Computed values

Zr2S3 (space group R-3, no. 148), (11-20)-oriented surface, slab thickness = 12.3 Å
functional: MACE-MPA-0 (machine-learned potential)
surface energy σ: 0.7 J/m²

MoCoSi (space group F-43m, no. 216), (110)-oriented surface, slab thickness = 3.9 Å
functional: DFT (PBEsol)
vacuum work function: 4.7 eV

InGa5AlAs7 (space group R3m), neutral Ga vacancy (site 2 of 5), 42-atom cell
functional: HSE06 hybrid DFT
remark: doubtful: a hybrid seldom loses a moment, so this one has probably kept a false state from its start
calculated width of the largest electronic gap close to EF: 0.483 eV
calculated gap between the highest occupied and lowest unoccupied levels: 0.000 eV
net μ_spin per cell: 0.000 Bohr magnetons
max. atomic spin moment ms: 0.003 Bohr magnetons

V3Mo2Ru (space group P4/mmm, no. 123), (110)-oriented surface, slab thickness = 8.5 Å
functional: MACE-MPA-0 (machine-learned potential)
surface energy σ: 2.6 J/m²

Ti3Ta2C4 (space group C2/m, no. 12), lead replacing tantalum (PbTa), substitution level 1/6
functional: DFT (PBEsol)
density of states N(E) averaged over approximately EF ± 0.4 eV: 0.322 states/eV per atom

SnGe11 (space group C2, no. 5), boron replacing germanium (BGe) (site 4 of 6), substitution level 1/22
functional: HSE06 hybrid DFT
remark: doubtful: it includes the strain energy of another functional's geometry
energy of substitution: 1.6 eV

Ca4LaB3O10 (space group Cm, no. 8), sulfur replacing oxygen (SO) (site 2 of 6), substitution level 1/20
functional: HISS
calculated width of the largest electronic gap close to EF: 6.358 eV
calculated gap between the highest occupied and lowest unoccupied levels: 6.358 eV

Ba2Zr3O8 (space group C2/m, no. 12), (110)-oriented surface, slab thickness = 17.2 Å
functional: HSEsol
calculated Eg: 5.1 eV

Ca2TiO4 (space group Fddd), neutral Ti-on-Ca antisite, 28-atom cell, from the pure elements
functional: DFT (PBEsol)
formation energy E_f: 2.9 eV

In8P4As3Sb (space group P3m1, no. 156), sulfur replacing arsenic (SAs) (site 3 of 3), substitution level 1/9
functional: mBEEF
remark: doubtful: it includes the strain energy of another functional's geometry
energy of substitution: 0.3 eV

Ag3PSe4 (space group Pmn21, no. 31), (100)-oriented surface, slab thickness = 3.9 Å
functional: HSE12
CBM depth below vacuum: 3.6 eV

TiPtS4 (space group I41md)
functional: DFT (PBEsol)
E_form: -0.7 eV/atom

MgSc2B6 (space group P6/mmm), (10-10) surface, 4.7 Å film
functional: HSE06 hybrid DFT
remark: doubtful: it includes the strain energy of another functional's geometry
surface energy σ: 3.3 J/m²

CdS (space group P42/mnm, no. 136)
functional: PET-OMAD-S (machine-learned potential)
V/N: 26 A^3/atom
experiment: CdS (F-43m): volume = 24.81 Å³/atom (diffraction)

CaYPt4In2 (space group P-6m2, no. 187)
functional: HSE12
density of states N(E) averaged over approximately EF ± 0.2 eV: 0.349 states/eV per atom

K2CdGeS4 (space group I-42m, no. 121)
functional: PET-OMat-S (machine-learned potential)
incompressibility: 24 GPa